How well do first-principles methods describe Cr2(SO4)3 (R-3)?

### Volume
| source | value | notes |
|---|---|---|
| rVV10 | 12.57 Å³/atom | calculated |
| LAK | 12.48 Å³/atom | calculated |
| DFT (PBE) | 12.85 Å³/atom | calculated |
| hybrid DFT (HSE06) | 12.56 Å³/atom | calculated |
| optB86b-vdW | 12.34 Å³/atom | calculated |
| DFT (PBEsol) | 12.37 Å³/atom | calculated |
| revTPSS | 12.66 Å³/atom | calculated |
| r2SCANh | 12.36 Å³/atom | calculated |
| PBE0 | 12.55 Å³/atom | calculated |
| BLYP | 13.29 Å³/atom | calculated |
| RPBE | 13.36 Å³/atom | calculated |
| optB88-vdW | 12.41 Å³/atom | calculated |
| DFT (LDA) | 11.88 Å³/atom | calculated |
| r2SCAN+rVV10 | 12.18 Å³/atom | calculated |
| expt. | 12.30 Å³/atom | diffraction |

### Lattice constant c
| source | value | notes |
|---|---|---|
| hybrid DFT (HSE06) | 22.05 Å | calculated |
| DFT (PBE) | 22.28 Å | calculated |
| SCAN | 22 Å | calculated |
| r2SCANh | 22.01 Å | calculated |
| PBE0 | 22.05 Å | calculated |
| DFT (r2SCAN) | 22.07 Å | calculated |
| revTPSS | 22.2 Å | calculated |
| vdW-DF3-opt2 | 22.07 Å | calculated |
| RPBE | 22.54 Å | calculated |
| DFT (PBEsol) | 22.04 Å | calculated |
| r2SCAN+rVV10 | 21.99 Å | calculated |
| rev-vdW-DF2 | 22.1 Å | calculated |
| DFT (LDA) | 21.74 Å | calculated |
| AM05 | 22.08 Å | calculated |
| expt. | 21.944 Å | diffraction |
| expt. | 21.943 Å | hexagonal |

### Density
| source | value | notes |
|---|---|---|
| DFT (r2SCAN) | 3.09 g/cm³ | calculated |
| r2SCAN+U | 3.08 g/cm³ | calculated |
| expt. | 3.1 g/cm³ | - |